Simulation summary

Q: What does DFT-PBE give for Hf1 Mo2 O8 Zr1 (C222)?
A: The ΔE_f is -2.57 eV/atom.

Q: What does DFT-PBE give for Ge1 Si6 Sn1 (Cm)?
A: The unit-cell edge length a is 7.981 Å, the lattice parameter b is 7.997 Å, the c is 5.657 Å, the theoretical density is 3.310 g/cm^3 and the avg. NN distance r_NN is 2.423 Å.

Q: What does DFT (LDA) give for K1 La1 O6 Ti2 (Amm2) (+3.38% shear strain between [100] and [001])?
A: The calculated VBM–CBM gap is 2.07 eV.

Q: What does PBEsol+D3(BJ) give for Mg2 O3 Zn1 (P-3m1) (-0.5% uniaxial strain along [0001])?
A: The ε_s is 13.0.

Task: estimate the DFT-r2SCAN result for strontium aluminum tantalate (P4/mmm).
Answer: V/N 12.1 Å3/atom

Task: estimate the PBE+U result for F1 Fe1 O3 Te1 (P2_1/c).
Answer: unit-cell edge length a 5.154 Å, lattice parameter b 5.200 Å, c 12.89 Å and β (conventional cell) 105.6 degrees
As measured, it has a = 5.067, b = 5.055 Å (single crystal, single-crystal X-ray diffraction, on the paper's own axes).

Task: estimate the DFT-PBEsol result for Hf4 N5 Nb1 (I4/mmm) (+3% biaxial strain in the (001) plane).
Answer: V/N 11.8 Å3/atom

Task: estimate the DFT-PBEsol result for Co3 Pt2 Si10 (I4/mmm) (-1% biaxial strain in the (100) plane).
Answer: density of states within about 0.4 eV of the Fermi energy 0.232 states/eV per atom, strain energy E_s 2.668 meV atom⁻¹ and average in-plane stress (tensile positive) -3.058 GPa

Q: What does HSE06@PBE give for thortveitite-type indium germanate (C2/m)?
A: The calculated direct gap E_g,dir is 3.490 eV.
Experimentally, In2Ge2O7 (C2/m) has a band gap of 4.43 eV.

Task: estimate the DFT-HSE06 result for Al2 O6 Sc1 Y1 (P-3m1).
Answer: calculated direct gap E_g,dir 5.806 eV

Task: estimate the PBE+D3(BJ) result for Cd1 O6 Sn5 (P4mm).
Answer: V/N 17.6 Å3/atom

Q: What does PBE0 give for As1 F1 H4 (P6_3mc)?
A: The calculated VBM–CBM gap is 6.73 eV.

Task: estimate the DFT-HSE06 result for Mn1 Te2 Zn1 (Pmmm).
Answer: calculated VBM–CBM gap 0.00 eV
In the lab, Mn1 Te2 Zn1 (alloy, F-43m) shows an optical gap of 2.0 eV (UV-vis-NIR absorption edge).

Task: estimate the PBE+D4 result for As2 Ba2 Zn1 (Ibam) (remark: doubtful: it includes the strain energy of another functional's geometry).
Answer: ΔE_f -0.90 eV/atom

Q: What does DFT-r2SCAN give for RbLaS2 (R-3m) (+2.4% biaxial strain in the (10-10) plane, other dimensions held)?
A: The minimum optical phonon frequency ω_min at the Γ point (imaginary modes negative) is 58.09 cm^-1, the average ε_∞ is 4.208 and the directionally averaged long-wavelength refractive index is 2.051.

Q: What does rev-vdW-DF2 give for Ge1 Se2 Sn1 (Pmc2_1) (-0.75% biaxial strain in the (001) plane) (remark: doubtful)?
A: The electron band mass is 0.22 m₀.

Q: What does DFT-PBE give for a nanosheet of S1 Se1 Sn1?
A: The avg. NN distance r_NN is 2.646 Å, the thickness excluding van der Waals radii is 3.327 Å, the unit-cell edge length a is 3.786 Å, the lattice parameter b is 19.63 Å and the average distance from the Sn site to its 6 nearest neighbors is 2.672 Å.

Task: estimate the MACE-MPA-0 (machine-learned potential) result for Ge1 O4 Si1 (I-4m2).
Answer: ΔE_f -2.20 eV/atom

Q: What does GFN1-xTB (tight binding) give for WMoS4 (P-6m2) (+0.75% biaxial strain in the (0001) plane) (remark: doubtful: it relaxed to a cell whose proportions differ from the given one's by over 8%)?
A: The calculated VBM–CBM gap is 0.78 eV.
In the lab, unstrained WMoS4 (alloy, P63/mmc) shows a band gap of 1.4 eV (photoluminescence at ambient conditions).

Q: What does DFT-PBEsol give for a nanosheet of Mo1 Se1 Ta1 Te3 (+1% uniaxial strain in its plane, at right angles to a shortest lattice vector) (remark: doubtful)?
A: The work function is 4.88 eV.

Task: estimate the PBE+D3 result for Al3 Ga1 O6 (R3) (+1.2% biaxial strain in the (0001) plane).
Answer: hole conductivity effective mass (directional harmonic mean) 1.881 m₀

Q: What does DFT-r2SCAN give for 2H-gallium phosphide?
A: The elastic modulus C13 is 34.23 GPa, the elastic modulus C33 is 201.9 GPa, the elastic modulus C44 is 47.30 GPa, the Poisson's ratio (Hill) is 0.231, the estimated Vickers hardness (empirical correlation) is 8.747 GPa and the polycrystalline longitudinal sound velocity is 6.329 km s⁻¹.
As measured, GaP (F-43m) has a Poisson's ratio of 0.305 (298 K) and a longitudinal speed of sound of 6.32 km/s (298 K). As measured, GaP (zincblende, F-43m) has a Knoop hardness of 964 kgf/mm², or 9.45 GPa.

Q: What does DFT-PBEsol give for C1 Hf1 N1 V1 (P4/mmm)?
A: The elastic modulus C12 is 192.2 GPa, the elastic modulus C13 is 116.0 GPa, the elastic modulus C33 is 717.4 GPa, the elastic modulus C44 is 173.1 GPa, the Poisson's ratio (Hill) is 0.224 and the polycrystalline longitudinal sound velocity is 7.236 km s⁻¹.

Task: estimate the r²SCAN+rVV10 result for Pb1 Se4 Si1 Zn1 (I-4).
Answer: V/N 28.4 Å3/atom